Computed values

When HgZnMgTe₃ (Imm2) ((001)-plane biaxial strain: +2%, cell clamped out of plane) is calculated with PBE0@PBE, the calculated electronic band gap is 1.96 eV. When Ge₅HfN₈ (I4̄) is calculated with HSE06@PBE, the calculated electronic band gap is 2.97 eV. We ran GFN1-xTB (tight binding) on Mo₃WSe₈ (P6̄m2) (remark: doubtful: it relaxed to a cell whose proportions differ from the given one's by over 8%) and found that its calculated electronic band gap is 0.98 eV. When Si (Fd-3m) is measured, the band gap is 1.12 eV (adamantine, 300 K). When silicon-I is calculated with GW (G0W0@PBE), the calculated electronic band gap is 1.16 eV. We ran GGA-PBE on Ga₅InP₃As₃ (Pm) and found that its calculated electronic band gap is 0.86 eV. When Rh₄ZnMgO₈ (F4̄3m) is calculated with HSE06@PBE, the calculated electronic band gap is 2.65 eV. When TaWSTe₃ (P3m1) is calculated with r2SCAN+rVV10, the calculated electronic band gap is 0.00 eV. We ran HSE on a two-dimensional (2D) nanosheet of TiHfS₄ and found that its calculated electronic band gap is 1.26 eV. We ran HSEsol on a sheet of SnGeS2 (on the lattice of SnGeSe2) and found that its calculated electronic band gap is 2.34 eV. We ran RPBE on a two-dimensional (2D) nanosheet of MoWSe₄ and found that its calculated electronic band gap is 1.40 eV. In experiments on ZnMgO2 (alloy, P63mc), the band gap is 4.5 eV (film). When ZnMgO₂ (P4̄m2) (under 8 GPa pressure) is calculated with rSCAN, the calculated electronic band gap is 2.69 eV. We ran SCAN on SnPbSSe (P2/m) and found that its calculated electronic band gap is 0.00 eV. When Sr2TiZrO6 (P4/mmm) is calculated with HSE, the calculated electronic band gap is 3.86 eV. As measured, Si0.5Ge0.5 (alloy, amorphous) has an optical gap of 1.45 eV (film, hydrogenated a-Si,Ge:H, about 50 at.% Ge, glow discharge, Tauc plot). When SiGe (P6₃mc) is calculated with PW91, the calculated electronic band gap is 0.28 eV. When GaAlIn₂O₆ (R3) ((0001) in-plane biaxial strain of -2%) is calculated with HSE06@PBE, the calculated electronic band gap is 3.68 eV. We ran r2SCAN+D3(BJ) on W3MoSe3Te5 (Pm) and found that its calculated electronic band gap is 0.00 eV. Experiment gives Rb2TeCl6 (Fm-3m) an optical gap of 2.38 eV (300 K, diffuse reflectance). We ran GGA-PBE on rubidium hexachlorotellurate (Fm3̄m) and found that its calculated electronic band gap is 2.32 eV. When NbTaNa₂O₆ (R3) ((0001) in-plane biaxial strain of -1%) is calculated with HSE06@PBE, the calculated electronic band gap is 4.59 eV. We ran GW (G0W0@PBEsol) on zinc-blende GeC (F-43m) and found that its calculated electronic band gap is 2.30 eV. In the lab, unstrained CdZnSe2 (alloy, F-43m) shows a band gap of 2.1 eV (experimental value quoted from Adachi's 2009 compilation). When CdZnSe2 (P-4m2) (+2% biaxial strain in the (001) plane) is calculated with HSE06@PBE, the calculated electronic band gap is 1.65 eV. Measurements on unstrained Te (P3121) find a band gap of 0.33 eV (0 K). We ran GW (G0W0@PBE) on trigonal tellurium ((0001) in-plane biaxial strain of +2%) and found that its calculated electronic band gap is 0.66 eV. Measurements on unstrained Cu2Ca3O4Cl2 (I4/mmm) find a band gap of 1.4 eV (single crystal, 77 K, scanning tunnelling spectroscopy). We ran r²SCAN on Cu₂Ca₃O₄Cl₂ (I4/mmm) (+2.4% [001] uniaxial strain, lateral dimensions fixed) and found that its calculated electronic band gap is 0.00 eV. When a two-dimensional (2D) nanosheet of Sb₂SeS₂ is calculated with HSE, the calculated electronic band gap is 2.57 eV. When ZrCaO₂Se (P4/mmm) is calculated with HSE, the calculated electronic band gap is 3.31 eV.